First-principles data

Sm2O2(CN2) in P-3m1
functional: r²SCAN
remark: without LO-TO splitting
ω_max(Γ): 2117 cm-1

C₂H₅CdN₃O₅S in P1̄
functional: r2SCAN+rVV10
remark: without LO-TO splitting
ω_max(Γ): 3489 cm-1

MnCo₃Te₄ in P4̄3m
functional: r2SCAN+U
remark: without LO-TO splitting
ω_max(Γ): 221 cm-1

MoCrSr₂O₆ in C2/m
functional: r2SCAN+U
remark: without LO-TO splitting
ω_max(Γ): 823 cm-1

Sr₃BaSi₂ in Pmc2₁
functional: r²SCAN
remark: without LO-TO splitting
ω_max(Γ): 230 cm-1

CdSiAsP in Cc
functional: r²SCAN
remark: without LO-TO splitting
ω_max(Γ): 470 cm-1

Ca2MgS3 in P-3m1
functional: r²SCAN
remark: without LO-TO splitting
ω_max(Γ): 348 cm-1

CrCsP₂O₇ in P2₁/c
functional: r2SCAN+U
remark: without LO-TO splitting
ω_max(Γ): 1257 cm-1

CaMgVO4F in C2/c
functional: r²SCAN
remark: without LO-TO splitting
ω_max(Γ): 895 cm-1

VS2 in Fmm2
functional: r2SCAN+rVV10
remark: has imaginary modes; without LO-TO splitting
ω_max(Γ): 444 cm-1
observed: VS2 (P-3m1): highest zone-centre phonon = 390 cm⁻¹ (powder, 5 K, far-infrared absorption in a CsI pellet)

MoW₃Se₂S₆ in P6̄m2
functional: r2SCAN+rVV10
remark: without LO-TO splitting
ω_max(Γ): 468 cm-1

TbCuSO₇H₃ in Pnma
functional: r²SCAN
remark: without LO-TO splitting
ω_max(Γ): 3737 cm-1

Cu₂CaO₃ in Cmmm
functional: r²SCAN
remark: without LO-TO splitting
ω_max(Γ): 633 cm-1

NbBaS₄ in C2/c
functional: r2SCAN+rVV10
remark: has imaginary modes; without LO-TO splitting
ω_max(Γ): 513 cm-1

wurtzite-derived MnGeN₂
functional: r²SCAN
remark: without LO-TO splitting
ω_max(Γ): 770 cm-1

Ca2VO3 in Immm
functional: r2SCAN+U
remark: without LO-TO splitting
ω_max(Γ): 463 cm-1

SnSr₂SeS₃ in Ama2
functional: r2SCAN+rVV10
remark: without LO-TO splitting
ω_max(Γ): 358 cm-1

Co₂B₂O₅ in P1̄
functional: r2SCAN+U
remark: without LO-TO splitting
ω_max(Γ): 1460 cm-1

H in Pa-3
functional: r2SCAN+rVV10
remark: At 298 K the displacement of H is too large for harmonic theory to hold; without LO-TO splitting
ω_max(Γ): 4416 cm-1
observed: H2 (P63/mmc): highest zone-centre phonon = 4150 cm⁻¹ (coherent Raman spectroscopy of the Q1(0) vibron)

InGeF₇ in P2₁
functional: r²SCAN
remark: without LO-TO splitting
ω_max(Γ): 684 cm-1

Nb₃InO₉ in P2₁
functional: r²SCAN
remark: without LO-TO splitting
ω_max(Γ): 958 cm-1

TaCoBa₂O₆ in Immm
functional: r2SCAN+U
remark: has imaginary modes; without LO-TO splitting
ω_max(Γ): 781 cm-1

BaV2(P2O7)2 in P-1
functional: r2SCAN+U
remark: without LO-TO splitting
ω_max(Γ): 1222 cm-1

NiTi₄P₆O₂₄ in R3̄
functional: r2SCAN+U
remark: without LO-TO splitting
ω_max(Γ): 1268 cm-1

CrLaO₄ in I4₁/amd
functional: r2SCAN+U
remark: without LO-TO splitting
ω_max(Γ): 868 cm-1

Y3Au3Sb4 in I-43d
functional: r²SCAN
remark: without LO-TO splitting
ω_max(Γ): 172 cm-1

ScGdBr₆ in C2
functional: r2SCAN+rVV10
remark: without LO-TO splitting
ω_max(Γ): 253 cm-1

AlGa₂Ag₃Se₆ in I4̄
functional: r²SCAN
remark: without LO-TO splitting
ω_max(Γ): 358 cm-1

U₃SrK₄O₁₂ in Im3̄m
functional: r²SCAN
remark: has imaginary modes; without LO-TO splitting
ω_max(Γ): 786 cm-1

CoEr₆Br₁₀ in P1̄
functional: r2SCAN+rVV10
remark: without LO-TO splitting
ω_max(Γ): 267 cm-1

K2NiF4-type Ca₂GeO₄
functional: r²SCAN
remark: without LO-TO splitting
ω_max(Γ): 728 cm-1

Zn₂SiO₅ in Imm2
functional: r²SCAN
remark: without LO-TO splitting
ω_max(Γ): 1073 cm-1